Task: estimate the HSE06 result for the (010) face of TiO₂-II (t_film = 8.4 Å).
Answer: calculated E_g (direct) 4.134 eV
Measurements on bulk TiO2 (anatase, I41/amd) find a smallest direct gap of 3.98 eV (experiment quoted from earlier work).

Task: estimate the PBE+D3 result for the (001) surface of orthorhombic SrSnO3 (Pnma) (8.7 Å film).
Answer: E_vac − E_CBM 4.98 eV

Task: estimate the WC result for a (0001)-oriented film of CdSnO₃ (thickness ≈ 15 Å, indices referred to the ordered cell, Mg substituted for the outermost Cd).
Answer: E_vac − E_CBM 4.54 eV

Q: What does r2SCAN+D3(BJ)-ATM give for a neutral S-on-Te antisite (3-fold site) in Bi4S3Te3 (P-1) (30-atom cell)?
A: The calculated largest spacing between adjacent energy levels near the Fermi level is 0.462 eV and the calculated E_LUMO − E_HOMO is 0.462 eV.
Measurements on undoped Bi2Te1.5S1.5 (alloy, R-3m) find a band gap of 0.2 eV (ARPES at 10-80 K).